{"formula": "ScTeI", "sg": "Pmmn", "xc": "r2SCAN+D3", "net moment [μB/atom]": 0.00}
{"formula": "KMnCl4", "sg": "#41", "xc": "r2SCAN+U", "remark": "the magnetic order is undecided", "largest atomic moment [μB]": 3.75, "magnetisation [T]": 0.25, "lead of parallel spins over the best other order [meV per magnetic atom]": 0.0}
{"formula": "BeCO3", "sg": "#28", "xc": "an optimally tuned hybrid", "computed band gap [eV]": 10.39}
{"formula": "RbAg3S2", "sg": "#12", "xc": "r2SCAN+rVV10", "bulk modulus [GPa]": 41}
{"formula": "NaOH", "sg": "#40", "lab value": "NaOH (Cmcm): density = 2.03 g/cm³, cohesive energy = 999.75 kJ/mol (298 K)", "xc": "r2SCAN+rVV10", "density [g/cm³]": 2.39, "energy above competing phases [meV/atom]": 22, "cohesive energy [eV/atom]": 3.56}
{"formula": "CsAuGa", "sg": "#64", "xc": "DFT-r2SCAN", "volume [Å³/atom]": 32.8}
{"formula": "HP-KB3O5", "sg": "C2/c", "xc": "r2SCAN+rVV10", "density [g/cm³]": 2.77, "energy above competing phases [meV/atom]": -8, "cohesive energy [eV/atom]": 6.41}
{"formula": "NbBe4Al", "sg": "#65", "xc": "DFT-r2SCAN", "density [g/cm³]": 4.00, "energy above competing phases [meV/atom]": 130, "cohesive energy [eV/atom]": 4.36, "states at Fermi level [per eV per atom]": 0.28}
{"formula": "Cr2F5", "sg": "#65", "lab value": "Cr2F5 (C2/c): volume = 12.87 Å³/atom (diffraction)", "xc": "DFT-PBE", "volume [Å³/atom]": 15.2}
{"formula": "KHgF3", "sg": "#167", "xc": "DFT-r2SCAN", "density [g/cm³]": 5.68, "energy above competing phases [meV/atom]": 16, "cohesive energy [eV/atom]": 2.95}
{"formula": "MgSbO2Cl", "sg": "#14", "case": "treated as non-magnetic", "xc": "DFT-r2SCAN", "computed least direct gap [eV]": 3.21}
{"formula": "bromellite (BeO)", "xc": "r2SCAN+rVV10", "net moment [μB/atom]": 0.00}
{"formula": "FeTiF7", "sg": "#74", "xc": "r2SCAN+U", "spin polarisation of a current along its best direction [%]": 0.0, "largest altermagnetic splitting [eV]": 0.00, "mean altermagnetic splitting [eV]": 0.000, "lead of the best altermagnetic order over the best other [meV per magnetic atom]": -1.2}
{"formula": "CaAlSiN3", "sg": "#9", "xc": "an estimate of Eu²⁺'s light (r2SCAN+U ΔSCF and a learned potential's force constants)", "estimated Stokes shift of Eu²⁺ [eV]": 0.27, "estimated width of Eu²⁺'s emission band at 300 K [meV]": 220}
{"formula": "CoThN", "sg": "#63", "xc": "DFT-r2SCAN", "density [g/cm³]": 10.50, "cohesive energy [eV/atom]": 6.09, "states at Fermi level [per eV per atom]": 0.371}
{"formula": "TlCaBr3", "sg": "#62", "xc": "DD-RSH-CAM with spin-orbit coupling", "computed excess of the least direct gap over the band gap by DD-RSH-CAM [eV]": 0.06}